Simulation summary

revTPSS predicts that Al4Sb3As in P-43m has an average volume per atom of 27.8 Å3/atom. PBEsol gives YRb₂SbTe₄ in P2/m (remark: doubtful) a hole eff. mass (directional harmonic avg.) of 0.385 m_0. mBJ gives HfZr2O6 in P-31m a hole eff. mass (directional harmonic avg.) of 1.408 m_0. PBEsol predicts that MgBe₃SeTe₃ in R3m (under uniaxial strain of -2.4% in the [0001] direction) has a frequency of the lowest Γ-point optical mode (negative values denote imaginary frequencies) of 32.57 1/cm. r2SCAN gives HgCu₂GeS₃Te in Cm a mass per unit volume of 5.910 g/cm^3, a mean nearest-neighbour distance of 2.353 Å, a lattice constant a of 8.055 Å, a b lattice parameter of 8.013 Å, a c-axis length of 6.686 Å and a cell angle beta (conventional cell) of 125.6 degrees. r2SCAN predicts that cobalt distannide (CoSn₂) in I4/mcm (uniaxial strain ∥ [100]: +2.4%, transverse dimensions constant) has a calculated VBM–CBM gap of 0.00 eV. MS2 gives BiRb₂Cs in Fm-3m an average volume per atom of 47.0 Å3/atom. r2SCAN predicts that Al₂SnFe₃ in P4/mmm (same cell size and shape as Fe₃GaAl₂) (remark: doubtful: it relaxed to a cell whose proportions differ from the given one's by over 8%; without LO-TO splitting) has a highest-frequency Γ mode without LO–TO splitting of 418 1/cm. r2SCAN predicts that CuZr₂Sc₂ in I4/mmm has a ρλ along the c-axis of 14.18 10⁻¹⁶ Ω m². PET-OMat-S (machine-learned potential) predicts that Cu₂Rh₄Zr₅Hf in I4mm (biaxially strained by +4.5% in the (110) plane, cell otherwise fixed) (remark: without LO-TO splitting) has a highest-frequency Γ mode without LO–TO splitting of 170 1/cm. PET-MAD-S 1.6+D3(BJ) (machine-learned potential) gives HfS2 in C2/m an average volume per atom of 22.5 Å3/atom. r2SCAN gives LaCsSTe in R3m an average volume per atom of 37.9 Å3/atom. HSE06 gives Al₃As₂Sb in I-4m2 (biaxially strained by +2.25% in the (110) plane, cell otherwise fixed) a calculated VBM–CBM gap of 1.65 eV. MACE-MPA-0 (machine-learned potential) predicts that indium(III) arsenate (InAsO₄) in Cmcm (remark: without LO-TO splitting) has a highest-frequency Γ mode without LO–TO splitting of 833 1/cm. PBEsol gives BaGeF in R-3m a single-crystal elastic constant C33 of 91.13 GPa, a single-crystal elastic constant C44 of 34.10 GPa, a Poisson's ratio (Voigt–Reuss–Hill average) of 0.270, a longitudinal acoustic velocity (polycrystalline average) of 4.123 km/s, a polycrystalline shear wave velocity of 2.316 km/s and an elastic Debye temperature θ_D of 268.9 K. MS-PBEl predicts that RuTiW₄Ta₄ in P-1 has a formation energy from the elements of -0.13 eV per atom. r2SCAN predicts that AgSnGaF6 in P312 has a frequency of the lowest Γ-point optical mode (negative values denote imaginary frequencies) of -55.63 1/cm, a one-third of the trace of the high-frequency dielectric tensor of 2.912, a zero-frequency electronic refractive index (directional average) of 1.706 and a signed birefringence (n_ε − n_ω) of -0.015. PBEsol gives Pt2CoIn in P4/mmm (on the lattice of Pt2AuIn) a calculated VBM–CBM gap of 0.00 eV. PET-MAD-S 1.6 (machine-learned potential) gives AuSrSF in P4/nmm (remark: without LO-TO splitting) a highest-frequency Γ mode without LO–TO splitting of 305 1/cm. PBEsol gives B31 nickel monosilicide (ε_biax = +2% in the (100) plane) (remark: without LO-TO splitting) a highest-frequency Γ mode without LO–TO splitting of 397 1/cm. Measurements on NiSi (Pnma) find a highest zone-centre phonon of 398 cm⁻¹ (film, Raman scattering at room temperature). r2SCAN-L gives GaCu₂Rh in P4/mmm a formation energy from the elements of -0.30 eV per atom. TASK predicts that Ga2Al3P5 in R3m (at 1 GPa) has a calculated VBM–CBM gap of 2.29 eV. r2SCAN predicts that Sc2InGaO6 in P-3m1 (-2% uniaxial strain along [0001]) has an E_strain of 3.910 meV atom⁻¹ and a uniaxial normal stress (compression negative) of -4.836 GPa. GFN1-xTB (tight binding) gives SiGe₇ in P-4m2 an average volume per atom of 24.1 Å3/atom. PET-OMAD-S (machine-learned potential) gives Li₂Be₂PBi in P4mm an isotropic shear modulus μ (Hill approximation) of 21.28 GPa, a Young's modulus (Voigt–Reuss–Hill average) of 55.72 GPa, a single-crystal elastic constant C11 of 104.1 GPa, a single-crystal elastic constant C12 of 30.41 GPa, a single-crystal elastic constant C13 of 24.44 GPa and a single-crystal elastic constant C33 of 76.84 GPa. PBEsol gives Be2Zn3CdSeS3Te2 in P1 an average electron effective mass of 0.17 m_0. PET-OMat-S (machine-learned potential) gives CuZn₂ in P4/nmm (ε_biax = -2.4% in the (001) plane) (remark: without LO-TO splitting) a highest-frequency Γ mode without LO–TO splitting of 208 1/cm. PET-OMat-S (machine-learned potential) predicts that KRbO in R-3m (remark: doubtful: it relaxed to a cell whose proportions differ from the given one's by over 8%) has an isotropic shear modulus μ (Hill approximation) of 8.06 GPa, a Young's modulus (Voigt–Reuss–Hill average) of 20.58 GPa, a single-crystal elastic constant C11 of 38.52 GPa, a single-crystal elastic constant C12 of 12.84 GPa, a single-crystal elastic constant C13 of 15.91 GPa and a single-crystal elastic constant C33 of 12.52 GPa. PBEsol predicts that BiTe in Fm-3m has a D(E) averaged from about 0.2 eV below to about 0.2 eV above E_F of 0.790 states/eV per atom and an average Fermi velocity of 11.96 10⁵ m/s. r2SCAN predicts that Pd₂Nb₃ in I4/mmm (ε_biax = -3% in the (001) plane) has a lattice constant a of 2.711 Å, a c-axis length of 21.63 Å, a mass per unit volume of 10.27 g/cm^3, a mean nearest-neighbour distance of 2.711 Å, a distance from palladium to the closest atom in its first coordination shell of 2.711 Å and a longest center-to-vertex distance in the Pd coordination polyhedron of 2.878 Å. Experiment gives unstrained Nb0.6Pd0.4 (alloy, α-Mn type, I-43m) a density of 10.2 g/cm³. PBEsol gives SrAuAs in P63/mmc a mass per unit volume of 8.252 g/cm^3, a mean nearest-neighbour distance of 2.822 Å, a lattice constant a of 4.453 Å, a c-axis length of 8.427 Å and a mean bond length between the Sr site and its 12 nearest neighbours of 3.324 Å. r2SCAN gives KNaLiVSe4 in I-4 an average electron effective mass of 1.29 m_0.